Simulation summary

With r2SCAN, we obtain for the calcium manganese chromium selenide CaMnCr4Se8 [F-43m, #216] (+1% [111] uniaxial strain) (remark: without LO-TO splitting) a highest Γ-point phonon frequency of 287 cm⁻¹.
Calculations on the Nb-Ru-Cu compound Nb3Ru4Cu [I4/mmm, #139] with MACE-MPA-0 (machine-learned potential) yield a formation energy of -0.18 eV/atom.
When CuLaO2 (R-3m) is measured, the highest zone-centre phonon is 652 cm⁻¹ (3-layer polytype, powder, Raman). With PBEsol, we obtain for 3R-CuLaO2 (remark: without LO-TO splitting) a highest Γ-point phonon frequency of 648 cm⁻¹.
Calculations on the tungsten vanadium carbide WVC2 [Amm2, #38] with PET-OMat-S (machine-learned potential) yield a bulk elastic modulus of 333 GPa.